Computed values

ordered Al₀.₆In₀.₄P₀.₄Sb₀.₆ in Imm2
functional: PET-OMat-S (machine-learned potential)
G_VRH: 28.60 GPa
Young's modulus E in the Hill approximation: 72.64 GPa
maximum zone-centre vibrational frequency of the computational cell: 407.2 1/cm
formation energy referenced to the Imm2 phases of In₅P₂Sb₃ and Al₅P₂Sb₃: -1.920 meV/atom
polycrystalline Poisson's ratio ν (Hill average): 0.270
calculated Vickers hardness (empirical relation): 4.318 GPa

ZrSbSe (100) in Immm, film thickness 9.4 Å
functional: DFT (LDA)
WF: 4.3 eV

Ni₃Co₈Fe (10-10) in P-31m, film thickness 11.1 Å
functional: MEAM (force field)
γ_surf: 2.1 J m-2

Bi₂Ni₄Zr₃Sb₂ in Fmm2, Zr-site vanadium (site 2 of 2), 1 out of 9
functional: DFT (r2SCAN)
ΔE_sub: 2.2 eV

GdCuO3 in R-3c, Cd substituting for Cu, 1 in 8
functional: DFT-PBEsol
unit cell dimension a: 5.515 Å
c: 12.69 Å
mean dopant–neighbour distance over the 6 closest atoms: 2.175 Å
relative change in volume per atom: 4.298 %

Pt₄Rh in I4/m
functional: vdW-DF2
D(E) averaged from about 0.4 eV below to about 0.4 eV above E_F: 1.836 states/eV per atom

NiB4O7 in Cmcm, Ge substituting for B (site 2 of 2), 6.25% Ge
functional: PBE0-1/3
remark: doubtful
calculated max. energy gap near E_F: 1.782 eV

AlVO₃ (100) in P2₁/m, film thickness 14.7 Å
functional: DFT-PBEsol
remark: not the ground state
net spin moment: 0.4 μB per atom

Sn₅Si₆Ge in P1
functional: MACE-MPA-0 (machine-learned potential)
maximum zone-centre vibrational frequency of the computational cell: 367.0 1/cm

Ti₈C₃N₄ in C2/m, C-site B (site 2 of 2), 1 out of 6
functional: HISS
D(E) averaged from about 0.4 eV below to about 0.4 eV above E_F: 0.204 states/eV per atom

Ga₃CoHf₃ (001) in C2/m, film thickness 12.4 Å
functional: DFT-PBEsol
WF: 4.2 eV

ordered HfS₀.₅Se₁.₅ in P2₁/m, atomically thin sheet, 2L
functional: HSE06+D3(BJ)
calculated E_g^dir: 1.400 eV
directionally averaged hole effective mass (harmonic mean): 0.205 m_0
measured: bulk HfS0.5Se1.5 (alloy, P-3m1): band gap = 1.35 eV (300 K, optical absorption edge)

BaYIn2 in P4/mmm, neutral In vacancy, 32-atom cell
functional: r2SCAN+SOC
D(E) averaged from about 0.4 eV below to about 0.4 eV above E_F: 0.624 states/eV per atom

BiIn₃Te₄ in I4/mmm, neutral antisite Bi on the In sublattice (site 2 of 2), pure-element reservoirs, 32-atom supercell
functional: hybrid DFT (HSE06)
remark: doubtful: it includes the strain energy of another functional's geometry
formation energy: 0.4 eV

Hg₂Sb₂O₇ pyrochlore
functional: hybrid DFT (HSE06)
calculated max. energy gap near E_F: 1.546 eV
calculated E_gap (HOMO-LUMO): 1.546 eV

6R-TaSe₂, Ta-site Pb (site 2 of 2), 1 out of 8
functional: DFT (r2SCAN)
remark: doubtful: it includes the strain energy of another functional's geometry
ΔE_sub: 3.7 eV